When InAl₂Sb₃ (Imm2, orthorhombic) (shear strain of +0.75% between the [010] and [100] directions) is calculated with PBEsol, the calculated minimum direct band gap is 0.791 eV.
We ran PBEsol on BaInCuTe₂Se (Cmc2₁, orthorhombic) and found that its calculated electronic band gap is 0.00 eV.
We ran r2SCAN on WVPd₄ (P4/mmm, tetragonal) and found that its mean atomic volume is 14.7 A^3/atom.
When RhCuPt₃ (I4mm, tetragonal) is calculated with BEEF-vdW, the N(E) within ~0.2 eV of EF is 0.827 states/eV per atom.
When SrN6 (P21/m) (+1.5% uniaxial strain along [100], other dimensions held) is calculated with r2SCAN, the calculated minimum direct band gap is 4.302 eV.
We ran optB88-vdW on Sr₄Li₄AsPBi₂ (P-6m2, hexagonal) and found that its hole effective mass (harmonic mean over directions) is 0.206 mₑ.
When Fe3CoSi4 (R3) (+3.6% biaxial strain in the (0001) plane) is calculated with PBEsol, the net spin moment is 0.35 μB per atom.
When MnCo₅ (Cmmm, orthorhombic) is calculated with r2SCAN, the N(E) within ~0.2 eV of EF is 0.648 states/eV per atom, the spin polarization P close to the Fermi level is -52.09 % and the maximum spin magnetic moment on a single atom is 3.264 μB.
When chalcopyrite cadmium germanium diarsenide is calculated with r2SCAN (remark: doubtful: the gap is so narrow that the bands may be crossed or inverted), the calculated electronic band gap is 0.08 eV. Measurements on it find a band gap of 0.57 eV.
We ran SevenNet-l3i5 (machine-learned potential) on Bi₃RuSc₂O₉ (P-3m1, trigonal) and found that its lowest optical phonon frequency at Γ (imaginary shown as negative) is -208.4 cm^-1.
We ran r2SCAN on SnGeSe2 (Fd-3m) and found that its mean atomic volume is 24.6 A^3/atom.
When copper(II) molybdate (CuMoO₄) (Cmcm, orthorhombic) is calculated with PBEsol+SOC, the maximum spin magnetic moment on a single atom is 0.606 μB and the magnitude of the largest atomic orbital magnetic moment is 0.122 μB.